hexagonal LuNi5 (P6/mmm, hexagonal) / r2SCAN meta-GGA / V/N 13 Å3/atom; vs experiment: volume = 13.39 Å³/atom (diffraction)
rhombohedral Zr3Co8Cu (R3m, rhombohedral) / r2SCAN meta-GGA / V/N 13 Å3/atom
Lu2IrIn (Fm-3m) / r2SCAN+rVV10 / V/N 21 Å3/atom
tetragonal CaSnSe2 (I4_1/amd, tetragonal) / r2SCAN+rVV10 / V/N 27 Å3/atom
hexagonal zirconia (ZrO2) (P6_222, hexagonal), spin polarisation off / r2SCAN meta-GGA / V/N 25 Å3/atom; vs experiment: ZrO2 (P21/c): volume = 11.74 Å³/atom (diffraction)
Zr2Rh5Al (Pbam) / r2SCAN meta-GGA / V/N 15 Å3/atom
hcp magnesium (P6_3/mmc, hexagonal) / r2SCAN meta-GGA / V/N 23 Å3/atom; vs experiment: volume = 23.79 Å³/atom (diffraction)
orthorhombic Lu2Cu2Ga3 (Cmmm, orthorhombic) / r2SCAN meta-GGA / V/N 17 Å3/atom
rhombohedral KErTe2 (R-3m, rhombohedral) / r2SCAN+rVV10 / V/N 34 Å3/atom; vs experiment: volume = 34.06 Å³/atom (diffraction)
tetragonal Mg3Pt4Ga (I4/mmm, tetragonal) / r2SCAN meta-GGA / V/N 15 Å3/atom
monoclinic Li2SnSe3 (Cc, monoclinic) / HSE06+D3 / V/N 24 Å3/atom; vs experiment: volume = 25.08 Å³/atom (173 K, diffraction)
hexagonal SrEuAs2 (P-62m, hexagonal) / r2SCAN+rVV10 / V/N 29 Å3/atom
monoclinic AgPdF4 (C2/m, monoclinic) / r2SCAN meta-GGA / V/N 15 Å3/atom
tetragonal TbCoSi (P4/nmm, tetragonal) / r2SCAN meta-GGA / V/N 18 Å3/atom
monoclinic Ta4MoS10 (Cm, monoclinic) / r2SCAN+rVV10 / V/N 19 Å3/atom
orthorhombic RhZr23N12 (Pmm2, orthorhombic), spin polarisation off / r2SCAN meta-GGA / V/N 16 Å3/atom
tetragonal YPt2Si2 (P4/nmm, tetragonal) / r2SCAN meta-GGA / V/N 17 Å3/atom
orthorhombic LuPd2Ge (Pnma, orthorhombic) / r2SCAN meta-GGA / V/N 18 Å3/atom
alpha-silicon nitride (P31c, trigonal) / HSE06 hybrid DFT / V/N 10 Å3/atom; vs experiment: volume = 10.49 Å³/atom (diffraction)
Ga3Ir(NO2)4(NO3)16 (P1) / r2SCAN+rVV10 / V/N 12 Å3/atom
monoclinic InAlTe3 (Cc, monoclinic) / r2SCAN+rVV10 / V/N 34 Å3/atom
CrB-type LaGa (Cmcm) / r2SCAN meta-GGA / V/N 28 Å3/atom
brucite (magnesium hydroxide) / r2SCAN+rVV10 / V/N 8 Å3/atom; vs experiment: volume = 8.20 Å³/atom (diffraction)
orthorhombic Er3GaS6 (Cmc2_1, orthorhombic) / r2SCAN meta-GGA / V/N 22 Å3/atom; vs experiment: volume = 21.75 Å³/atom (diffraction)
orthorhombic AuGeSe (Pbcn, orthorhombic) / r2SCAN+D4 / V/N 23 Å3/atom
cubic CaYIr4 (F-43m, cubic) / r2SCAN meta-GGA / V/N 18 Å3/atom
Hg3GeO4 (P1) / r2SCAN meta-GGA / V/N 18 Å3/atom
triclinic In17Al6SbO36 (P1, triclinic) / r2SCAN meta-GGA / V/N 12 Å3/atom
rhombohedral Ti11OsB24 (R-3m, rhombohedral) / r2SCAN meta-GGA / V/N 8 Å3/atom
beta-barium orthotitanate / r2SCAN meta-GGA / V/N 18 Å3/atom; vs experiment: volume = 17.65 Å³/atom (diffraction)
monoclinic lead sesquioxide (Pb2O3) (P2_1/c, monoclinic) / HSE06 hybrid DFT / V/N 16 Å3/atom; vs experiment: volume = 15.28 Å³/atom (diffraction)
tetragonal NaMg6GaO8 (P4/mmm, tetragonal) / r2SCAN meta-GGA / V/N 10 Å3/atom